Within revPBE, wurtzite SiGe [P6_3mc] is found to have a mean atomic volume of 22.4 Å3/atom.
Within PBEsol, LiCuGa2S4 [Fmm2] is found to have a mean atomic volume of 18.8 Å3/atom.
Within PBE, TaVS5 [I4mm] is found to have a mean atomic volume of 31.9 Å3/atom.
Within PBE+D3(BJ), In4Ga4P5As3 [Cm] (+1.6% uniaxial strain along [010]) is found to have a mean atomic volume of 24.4 Å3/atom.
Within MACE-MPA-0 (machine-learned potential), Al (aluminium) [Fm-3m] (+1% biaxial strain in the (001) plane) is found to have a mean atomic volume of 16.6 Å3/atom. In the lab, unstrained Al (Fm-3m) shows a volume of 16.41 Å³/atom (diffraction).
Within PBEsol, AgRu [P-6m2] is found to have a mean atomic volume of 14.9 Å3/atom.
Au3Ag3Sn2 [Pmm2] (-0.8% uniaxial strain along [010]) was studied in PBEsol, where its mean atomic volume equals 18.8 Å3/atom.
Within PET-OMat-S (machine-learned potential), Ga2CO [P3m1] (-0.5% uniaxial strain along [11-20]) is found to have a mean atomic volume of 12.7 Å3/atom.
double perovskite Ba2ScTaO6 (P4/mmm order with 100% unlike pairs) was studied in MACE-MPA-0+D3(BJ) (machine-learned potential), where its mean atomic volume equals 14.1 Å3/atom.
Within EAM (force field), CoPtNi4Cu2 [P3m1] is found to have a mean atomic volume of 11.6 Å3/atom.
Within r2SCAN, HfNb2TiO8 [Pm] (at 8 GPa) is found to have a mean atomic volume of 11.3 Å3/atom.
Within PBE, FeZrO3 [R3c] is found to have a mean atomic volume of 11.8 Å3/atom.
La2Pd2ZnSn [Pc] (+2.4% biaxial strain in the (100) plane) was studied in r2SCAN, where its mean atomic volume equals 23.8 Å3/atom.
Within PBE, Sn4C3Ge [Amm2] is found to have a mean atomic volume of 19.5 Å3/atom.
CsCl-type caesium iodide was studied in PBE, where its mean atomic volume equals 50.9 Å3/atom. When it is measured, the volume is 47.62 Å³/atom (diffraction).
Within MACE-MPA-0 (machine-learned potential), Cr2MoO9 [P4/mmm] is found to have a mean atomic volume of 13.6 Å3/atom.